With PBEsol, we obtain for orthorhombic Co1 Cu1 V1 Y1 (Amm2) (on the lattice of YVCoAu) an average electron speed at the Fermi level of 1.947 10⁵ m/s.

Calculations on tetragonal Co2 O3 S3 Y2 (P-4m2) with PBE+U yield a net spin moment of 0.41 μB per atom.

Calculations on trigonal Cr1 Mo1 N2 (P3m1) (-3% uniaxial strain along [1-100]) with LDA yield a calculated energy gap of 0.00 eV.

With PBEsol+U, we obtain for tetragonal Cr1 O6 W1 (P4/mmm) (-2% biaxial strain in the (001) plane) a net spin moment of 0.02 μB per atom.

Calculations on rhombohedral C2 Ta1 V1 (R-3m) (+1% biaxial strain in the (0001) plane) with PBE yield an ε$_{zz}$ (z normal to the (0001) plane) of -0.596 %.

Calculations on trigonal As3 Ga1 In2 (P3m1) (+4.5% biaxial strain in the (0001) plane, other dimensions held) with PBEsol yield an average nearest-neighbor distance ⟨d$_{NN}$⟩ of 2.606 Å, a shortest In–X distance (X in the first shell) of 2.671 Å and a maximum first-shell bond length around indium of 2.687 Å.

In experiments on TiO2 (anatase, I41/amd), the band gap is 3.3 eV (approximate value). With HSE06, we obtain for tetragonal titanium(IV) oxide (P4$_{2}$/nmc) a calculated energy gap of 4.03 eV.

Calculations on monoclinic Mg1 O4 Zn3 (Cm) (-0.5% uniaxial strain along [001]) with SevenNet-l3i5 (machine-learned potential) yield a mean atomic volume of 12.4 Å³/atom.

Calculations on TiVO4 (Cmmm) (-3% uniaxial strain along [010]) with MACE-MPA-0 (machine-learned potential) yield a strain energy E$_{s}$ of 8.807 meV/atom and a uniaxial stress σ (positive in tension) of -9.132 GPa.

When Mn3 N1 Sn1 (Pm-3m) is measured, the ordered moment is 2.5 μB (powder, for Mn, 250 K, neutron diffraction). With PBE, we obtain for tetragonal Mn3 N1 Sn1 (P-4m2) an electronic DOS in a window of about ±0.4 eV centered on the Fermi energy of 0.896 states/eV per atom and a maximum atom-resolved spin moment of 2.293 μB.

Calculations on hcp Ag (P63/mmc) (+1.5% biaxial strain in the (0001) plane, other dimensions held) with PBE (remark: without LO-TO splitting) yield a highest phonon wavenumber at q = 0 (without LO–TO splitting) of 148 cm⁻¹.

With WC, we obtain for rhombohedral K1 S2 Ti1 (R-3m) a net spin moment of 0.24 μB per atom.